DFT results

BaHfSe3 (Amm2) was studied in TASK, where its lowest photon energy hν with α ≥ 10 μm⁻¹ equals 2.159 eV, its R(589 nm) equals 28.27 %, its real part of the complex refractive index at 589 nm equals 3.214, its extinction coefficient k at 589 nm equals 0.407, its real part of the complex refractive index at 193 nm equals 1.906 and its extinction coefficient k at 193 nm equals 1.133.
Within r2SCAN meta-GGA, IrPt₅Cu₄ intermetallic (#123) is found to have an enthalpy of formation of -0.10 eV atom⁻¹.
Within DFT (PBEsol), strontium lead telluride (Sr₅PbTe₆) (#162) is found to have a compression modulus of 36 GPa.
strontium rhodium hydride (SrRhH₆) (#166) was studied in SevenNet-0 (machine-learned potential), where its C11 equals 53.11 GPa, its C12 equals 33.15 GPa, its C13 equals 33.84 GPa, its C33 equals 95.40 GPa and its C44 equals 5.07 GPa.
yttrium titanium nitride (Y₃TiN) (#221) was studied in WC, where its calculated band gap equals 0.00 eV.
FePd₄Au intermetallic (#47) (two-up, two-down spin sequence) was studied in HSE06 hybrid DFT, where its calculated band gap equals 0.00 eV.
FeAu intermetallic (#123) was studied in HSE06 hybrid DFT, where its net magnetization equals 1.64 μ_B/atom.
Within TASK, silver cadmium gallium sulfide (AgCd₂GaS₄) (#31) is found to have a calculated min. direct gap of 2.500 eV. In the lab, AgCd2GaS4 (Pmn21) shows a band gap of 2.15 eV (300 K).
PtAgO2 (P2/m) was studied in r2SCAN meta-GGA, where its Debye temperature from elastic wave velocities equals 264.8 K.
Within r2SCAN+rVV10, SnTa₂Te₅Se (#8) is found to have an atomic volume of 28.5 Å^3/atom.
Within HSE06+D3(BJ), C₆H₅FN₂ (#2) (at a pressure of 6 GPa) is found to have a calculated min. direct gap of 4.218 eV.
Within DFT-LDA, cadmium manganese selenide (CdMnSe₂) (#8) (biaxially strained by +1.6% in the (001) plane) is found to have a net magnetization of 0.00 μ_B/atom.
ScBN2 (C2/m) was studied in rev-vdW-DF2, where its atomic volume equals 9.2 Å^3/atom.
KMg₄PAs₂ (#123) was studied in r2SCAN meta-GGA, where its C13 equals 8.00 GPa, its C33 equals 46.62 GPa, its C44 equals 1.80 GPa and its Poisson's ratio ν_H in the Hill approximation equals 0.319.
beryllium manganese telluride (BeMnTe₂) (#122) was studied in PBEsol+DMFT (remark: not the ground state), where its highest long-lived on-site d-electron moment in the paramagnetic (PM) phase equals 4.826 μ_B and its largest instantaneous d-shell magnetic moment equals 4.844 μ_B.
Within MACE-MPA-0 (machine-learned potential), niobium molybdenum oxide (NbMoO₅) (#129) is found to have a G_Hill of 32.99 GPa, a modulus of elasticity (Hill average) of 87.19 GPa, a C11 of 138.3 GPa, a C12 of 69.41 GPa, a C13 of 52.36 GPa and a C33 of 114.9 GPa.
body-centered tetragonal niobium dioxide (#88) (at a pressure of 3 GPa) was studied in HSE06 hybrid DFT, where its calculated band gap equals 1.48 eV. In the lab, NbO2 (I41/a) at ambient pressure shows a band gap of 0.88 eV.
Within PET-MAD-S 1.6+D3(BJ) (machine-learned potential), Bi₃CuSiSe₇ (#173) is found to have a compression modulus of 29 GPa.
Within HSE06 hybrid DFT, magnesium gallate (#62) (applied [100]–[010] shear of +1.12%) is found to have a calculated min. direct gap of 4.930 eV.
Within DFT (PBEsol), calcium cobalt germanide (CaCoGe) (#129) is found to have a compression modulus of 62 GPa.
Al₂B₄SbPAs₄ (#8) was studied in HSE06 hybrid DFT, where its enthalpy of formation equals -0.06 eV atom⁻¹.
Within r2SCAN meta-GGA, TiCu₅Au₄ intermetallic (#12) is found to have an atomic volume of 14.4 Å^3/atom.
NiBiNO (P4/nmm) (at 12 GPa) was studied in HSEsol, where its calculated band gap equals 0.00 eV.
Within DFT (PBEsol), Mn₁₃Fe₃ intermetallic (#38) (biaxially strained by -2.4% in the (100) plane) (remark: doubtful) is found to have an a-axis length of 7.192 Å, a unit-cell edge length b of 6.705 Å, a lattice constant c of 6.839 Å, a mass per unit volume of 8.879 g/cc, an average nearest-neighbor distance of 2.383 Å and a d_min(Mn–first shell) of 2.377 Å.
Within HSE06 hybrid DFT, YGa intermetallic (#63) is found to have an atomic volume of 24.1 Å^3/atom. Experimentally, it has a volume of 23.79 Å³/atom (diffraction).
Au₅Zn intermetallic (#189) (uniaxially strained by -1% along [0001]) was studied in DFT (PBEsol), where its atomic volume equals 16.7 Å^3/atom.
thallium cobalt trichloride (#194) (two-up, two-down spin sequence) was studied in MS-B86bl, where its net magnetization equals 0.00 μ_B/atom.
ZnSe (R3m) was studied in r2SCAN meta-GGA, where its a-axis length equals 4.003 Å, its lattice constant c equals 39.34 Å, its mass per unit volume equals 5.271 g/cc and its average nearest-neighbor distance equals 2.453 Å. In the lab, ZnSe (zincblende, F-43m) shows a density of 5.27 g/cm³.
Within r2SCAN meta-GGA, MgTi₂Ga intermetallic (#119) is found to have a density of states within about 0.2 eV of the Fermi energy of 1.172 states/eV per atom and an average electron speed at the Fermi level of 1.825 10⁵ m/s.
Ba2C2Cl (C2/c) was studied in SevenNet-0 (machine-learned potential) (remark: without LO-TO splitting), where its highest phonon wavenumber at q = 0 (without LO–TO splitting) equals 1714 1/cm.
Within MACE-MPA-0 (machine-learned potential), lanthanum nickel copper germanide (La₂NiCuGe₂) (#187) (biaxially strained by +1% in the (0001) plane) is found to have an atomic volume of 22.2 Å^3/atom.
NaRuFeP2 (F222) (I-4m2 order) was studied in WC, where its density of states within about 0.4 eV of the Fermi energy equals 0.561 states/eV per atom.